- Ag3In2GaO6 (No. 12): SevenNet-l3i5 (machine-learned potential) atomic volume 14 A^3/atom
- ScSiSe3 (No. 148): LDA formation energy -1.1 eV/atom
- Ti2SnO6 (No. 162): M08-SO calculated smallest valence-to-conduction band gap at the same k-point 7.320 eV
- TaWGeSi3 (P4mm): r²SCAN+SOC N(E) within ~0.4 eV of E_F 0.219 states/eV per atom
- IrCoAl2 (Fm-3m): MS1 formation energy -0.9 eV/atom
- AgZnAsO4 (No. 82): r2SCAN (remark: doubtful) hole eff. mass (directional harmonic avg.) 2.168 m_e
- Cd4HgSeTe4 (I-4), +1.2% uniaxial strain along [110]: HSE06 calculated smallest valence-to-conduction band gap at the same k-point 1.114 eV, energy difference ΔE with respect to the unstrained lattice 0.531 meV atom⁻¹, applied uniaxial stress (σ > 0 for tension) 0.421 GPa
- CsKNaP (No. 164): HSE06 a 5.189 Å, c 12.65 Å, ρ_calc 2.545 g/cm³, mean distance to the closest neighbouring atom 3.257 Å
- Zr6CSb (No. 148), on the lattice of Ti6CSb: optB88-vdW calculated band gap E_g 0.0 eV
- CsHgF (No. 129): PBEsol+D3 minimum optical phonon frequency ω_min at the Γ point (imaginary modes negative) 31.09 cm-1
- Cu5InF8 (No. 82): SevenNet-0 (machine-learned potential) minimum optical phonon frequency ω_min at the Γ point (imaginary modes negative) -79.38 cm-1
- WPt2Ni (No. 47): HSE06 N(E) within ~0.2 eV of E_F 0.508 states/eV per atom, mean carrier speed at the Fermi energy 6.168 10⁵ m/s, arithmetic mean of the Voigt and Reuss shear moduli 138.4 GPa, E_Hill 359.2 GPa, isotropic Poisson ratio (VRH) 0.298, polycrystalline P-wave velocity 5.061 km s⁻¹
- HfS2Cl2 (No. 2): rVV10 hole eff. mass (directional harmonic avg.) 2.099 m_e, arithmetic mean of the Voigt and Reuss shear moduli 15.10 GPa, E_Hill 38.50 GPa, maximum zone-centre vibrational frequency of the computational cell 513.2 cm-1, isotropic Poisson ratio (VRH) 0.275
- SrSnN2 (I-42d): PBEsol formation energy -0.4 eV/atom
- MnSnF6 (No. 225): PBEsol+DMFT (remark: not the ground state) largest screened d-shell local moment in the paramagnetic phase 4.915 μ_B, instantaneous d-shell moment (maximum over sites) 4.924 μ_B
- hafnon (HfSiO4): r²SCAN+rVV10 atomic volume 11 A^3/atom; vs measured: volume 10.73 Å³/atom (diffraction)
- IrNiCu (No. 107): r2SCAN calculated band gap E_g 0.0 eV
- Sc2Co2MnCuGe4 (C222): MACE-MPA-0 (machine-learned potential) atomic volume 15 A^3/atom
- Ru2TiCN2 (No. 139): PBEsol N(E) within ~0.2 eV of E_F 1.043 states/eV per atom
- V3Zn (Pm-3n): MACE-MPA-0 (machine-learned potential) minimum optical phonon frequency ω_min at the Γ point (imaginary modes negative) -28.51 cm-1
- CuGaSi2O6 (No. 155): HSEsol calculated smallest valence-to-conduction band gap at the same k-point 2.053 eV
- 8H-ZnS (P63mc), at 3 GPa: r2SCAN atomic volume 19 A^3/atom; vs measured: ZnS (8-layer polytype, P63mc) at ambient pressure: volume 19.71 Å³/atom (diffraction)
- NiRu3Co4 (No. 21): PBEsol formation energy 0.1 eV/atom
- Nb6Cu3Ag (Amm2), -0.75% biaxial strain in the (010) plane: PET-OMat-S (machine-learned potential) (remark: without LO-TO splitting) top zone-centre optical mode 243 cm-1